When Cd3PBrI2 (Pm) (-1.5% uniaxial strain along [010]) is calculated with CHGNet 0.3.0 (machine-learned potential), the atomic volume is 37.4 A^3/atom.

When CuAu-ordered Ga2AsP (P-4m2, no. 115) (1 + 1 superlattice) is calculated with PBEsol+D3(BJ), the atomic volume is 21.2 A^3/atom.

We ran PET-OMAD-S (machine-learned potential) on Ag2CdSiTe4 (I-42m, no. 121) and found that its atomic volume is 30.7 A^3/atom.

When Zr2S2SeTe (P3m1) is calculated with r2SCAN+rVV10, the atomic volume is 25.5 A^3/atom.

When cadmium carbodiimide (R-3m, no. 166) is calculated with TM, the atomic volume is 13.2 A^3/atom. When it is measured, the volume is 13.10 Å³/atom (diffraction).

We ran r²SCAN on K2Au2Se3S (Amm2, no. 38) and found that its atomic volume is 27.2 A^3/atom.

We ran rigid-ion Morse (force field) on MgZnO2 (R3m, no. 160) (-4.5% uniaxial strain along [11-20]) and found that its atomic volume is 11.7 A^3/atom.

We ran PET-OMat-S (machine-learned potential) on CdPdAu6 (I4/mmm, no. 139) (at 4 GPa) and found that its atomic volume is 17.3 A^3/atom.

When CdAl4P4Te (R3m, no. 160) is calculated with GGA-PBEsol, the atomic volume is 22.6 A^3/atom.

We ran SCAN+rVV10 on MoTa2W3 (P-3m1, no. 164) and found that its atomic volume is 16.1 A^3/atom.

When Ca2PF (Pmmn, no. 59) (+2% biaxial strain in the (001) plane) is calculated with rVV10, the atomic volume is 21.7 A^3/atom.

We ran PET-MAD-S 1.6 (machine-learned potential) on HfSnGe2O8 (Cmm2) and found that its atomic volume is 10.8 A^3/atom.

When Mo2P3 (P-6m2, no. 187) is calculated with revTPSS, the atomic volume is 15.3 A^3/atom.

When IrIn6 (P4/mmm, no. 123) (-3% biaxial strain in the (001) plane) is calculated with PET-OMAD-S (machine-learned potential), the atomic volume is 22.8 A^3/atom.

When InAl3P2As2 (R3m, no. 160) (at 4 GPa) is calculated with GGA-PBEsol, the atomic volume is 21.7 A^3/atom.

When NbW3MoC5 (P3m1) is calculated with PET-OMat-S (machine-learned potential), the atomic volume is 10.8 A^3/atom.

When antimony(III) sulfide (P2_1/c, no. 14) is calculated with r2SCAN+D3(BJ), the atomic volume is 26.1 A^3/atom. Experiment gives Sb2S3 (Pnma) a volume of 24.25 Å³/atom (173 K, diffraction).

When Sc2TeS (P6_3/mmc, no. 194) (-2.4% biaxial strain in the (0001) plane) is calculated with OFR2, the atomic volume is 20.0 A^3/atom.

We ran r2SCAN+D4 on Cs5H3F2 (C2/m) (+1.2% biaxial strain in the (001) plane) and found that its atomic volume is 29.8 A^3/atom.

We ran r2SCAN+D3(BJ) on YSc5AlN7 (R3m, no. 160) and found that its atomic volume is 11.3 A^3/atom.

We ran SevenNet-0 (machine-learned potential) on Hf2MoSi6 (C222, no. 21) and found that its atomic volume is 15.2 A^3/atom.

When 2H-ScCuO2 (-1% uniaxial strain along [1-100]) is calculated with GGA-PBEsol, the atomic volume is 12.5 A^3/atom. When unstrained ScCuO2 (P63/mmc) is measured, the volume is 12.79 Å³/atom (250 K, diffraction).

When WMoO4 (Cmmm, no. 65) (-0.75% uniaxial strain along [001]) is calculated with r2SCAN-L, the atomic volume is 11.1 A^3/atom.

We ran r2SCAN+D3(BJ) on rhombohedral molybdenum(IV) sulfide (at 1 GPa) and found that its atomic volume is 17.4 A^3/atom. In the lab, MoS2 (R3m) at ambient pressure shows a volume of 17.73 Å³/atom (diffraction).